First-principles data

Crystal  Space group  System  Functional  Remark  Result  experiment
LaFI2  P63/mmc  -  LDA  -  lowest optical phonon at the zone centre (negative if imaginary) 17.17 cm⁻¹  -
CsCd4P2As  P4/mmm  -  SCAN0  -  calculated band gap 1.86 eV  -
ZnSrOTe  No. 186  -  AM05  -  volume 23.2 Å³ per atom  -
YLuHgO2  I4mm  -  MACE-MPA-0 (machine-learned potential)  doubtful: it relaxed to a cell whose proportions differ from the given one's by over 8%  volume 19.3 Å³ per atom  -
Al2Ag2La  No. 139  at 1.5 GPa  HSE06  -  lowest optical phonon at the zone centre (negative if imaginary) 62.25 cm⁻¹  -
Re2As3P5  No. 1  -  PET-OMat-S (machine-learned potential)  -  bulk modulus 123 GPa  -
In2MgSe4  No. 166  -  r2SCAN+D3(BJ)  -  lowest optical phonon at the zone centre (negative if imaginary) 26.84 cm⁻¹  -
CuBaP  No. 194  -  PBEsol  -  density of states within about 0.2 eV of the Fermi level 0.180 states/eV per atom; shear modulus (Hill average) 40.01 GPa; Young's modulus (Hill average) 100.0 GPa; elastic constant C11 125.1 GPa; elastic constant C12 34.23 GPa; elastic constant C13 44.20 GPa  -
SnHfTe4  No. 12  -  r2SCAN+D3(BJ)  -  energy of formation -0.53 eV per atom  -
PdZr2Hf  No. 123  -  PBEsol  -  resistivity at 300 K 35.1 μΩ cm  -
Al2Ga3PAs4  No. 160  -  r2SCAN  -  density 4.423 g/cm³; mean distance to the nearest neighbour 2.424 Å; lattice constant a 3.980 Å; lattice constant c 48.76 Å; mean distance from the Ga site to its 4 nearest neighbours 2.432 Å  -
CsHI2  I4/mcm  -  r2SCAN  -  mean electron mass 0.67 electron masses  -
AlPd2Nb  No. 123  -  LDA  -  elastic constant C13 179.1 GPa; elastic constant C33 277.6 GPa; elastic constant C44 124.8 GPa; Poisson's ratio (Hill average) 0.321; longitudinal speed of sound in a polycrystal 5.818 km/s; transverse speed of sound in a polycrystal 2.986 km/s  -
AgNi3Ru2  No. 123  -  r2SCAN  -  energy of formation 0.22 eV per atom  -
AlInPAs  No. 156  -3% uniaxial strain along [1-100]  r2SCAN  -  volume 23.9 Å³ per atom  -
Ga5P4Sb  No. 44  +1% biaxial strain in the (100) plane, other dimensions held  GFN1-xTB (tight binding)  -  energy relative to the unstrained cell 2.328 meV/atom; mean in-plane stress, positive in tension 1.531 GPa  -
ZnS  No. 156  -1.5% biaxial strain in the (10-10) plane, other dimensions held  r2SCAN  -  energy relative to the unstrained cell 5.220 meV/atom; mean in-plane stress, positive in tension -2.938 GPa  -
Ca2Ba2SiGeS8  No. 6  -  PBEsol  without LO-TO splitting  top optical phonon 544 cm⁻¹  -
Ni2Nb  No. 227  -  OFR2  -  density of states within about 0.2 eV of the Fermi level 1.708 states/eV per atom  -
WGe2  No. 180  -  SG4  -  density of states within about 0.4 eV of the Fermi level 0.309 states/eV per atom  -
KRbSb2S4  No. 5  -  LDA  doubtful: it includes the strain energy of another functional's geometry  energy of formation -0.79 eV per atom  -
Zn3CdO4  No. 156  -  PBEsol  -  volume 12.7 Å³ per atom  -
SnCdNa2S4  No. 82  +2.25% shear strain between [110] and [001]  r2SCAN  -  lowest optical phonon at the zone centre (negative if imaginary) 73.05 cm⁻¹; mean electronic relative permittivity 4.152; long-wavelength refractive index (mean over directions) 2.038  -
MoN  No. 194  -0.75% uniaxial strain along [0001]  BEEF-vdW  -  volume 10.1 Å³ per atom  unstrained MoN (P63mc): volume 10.01 Å³/atom (diffraction)